Computed values

[GGA-PBE] ZnH2O2, two-dimensional structure: valence band maximum below the vacuum level = 3.97 eV
[GGA-PBEsol] BaSrTi2O6 (BST50) (#6), at 3 GPa: distance from Sr to its farthest first-shell neighbor = 2.819 Å, relative volume change = -1.976 %
[PBE+D3(BJ)] beta-titanium tribromide, +3.6% biaxial strain in the (0001) plane, other dimensions held: avg. NN distance rNN = 2.565 Å, distance from titanium to the closest atom in its first coordination shell = 2.565 Å, distance from Ti to its farthest first-shell neighbor = 2.565 Å
[GGA-PBE] Ca2OF2 (#65) (remark: doubtful): harmonic average of the effective mass of holes over crystal directions = 2.644 m_0
[MACE-MPA-0 (machine-learned potential)] BaMnSb2 (#139) (remark: not the ground state): volume = 30.8 Å^3/atom [expt.: volume 31.22 Å³/atom (diffraction)]
[PET-OMAD-S (machine-learned potential)] HfSi5Ge5C (#8): lowest q = 0 optical phonon frequency ν_opt (minus sign if imaginary) = 58.74 cm⁻¹
[GGA-PBEsol] AlGa2P3 (#44), at 8 GPa: calculated band gap = 1.30 eV
[PBE+D3(BJ)] GaVAs2I2 (#8), on the lattice of AlVAs2I2: avg. NN distance rNN = 2.573 Å, mean radius of the first coordination shell around the gallium site = 2.504 Å
[GGA-PBE] VWO5 (#31), no spin: unit-cell parameter a = 3.824 Å, b lattice parameter = 3.992 Å, unit cell dimension c = 11.98 Å, density = 5.717 g/cm^3, avg. NN distance rNN = 1.786 Å
[DFT-LDA] ZnO (zinc oxide) (#36): calculated band gap = 0.74 eV [expt.: ZnO (phase not stated): band gap 3.2 eV (near room temperature)]
[GGA-PBEsol] Sn3Pb3Si2 (#25), at 2 GPa: distance from Pb to its farthest first-shell neighbor = 2.917 Å, relative volume change = -4.152 %
[GGA-PBEsol] AlTaO4 (aluminum tantalate) (#115), at 4.5 GPa (remark: doubtful): harmonic average of the effective mass of holes over crystal directions = 1.031 m_0
[HSE] Mn2PBr (#8), on the lattice of Mn2PCl: maximum local spin moment = 4.119 μB
[PET-OMAD-S (machine-learned potential)] In4AlSb5 (#44): lowest q = 0 optical phonon frequency ν_opt (minus sign if imaginary) = 34.64 cm⁻¹
[GGA-PBEsol] Sr2ZrPbO6 (#123), on the lattice of Sr2TiPbO6: avg. NN distance rNN = 2.191 Å, mean distance d_avg of the 6 nearest atoms from the Zr site = 2.024 Å
[GGA-PBEsol] Cu2CdSnS4 (copper cadmium tin sulfide) (#121), on the lattice of Cu2CdSnSe4 (remark: without LO-TO splitting): highest Γ-point phonon frequency = 271 cm⁻¹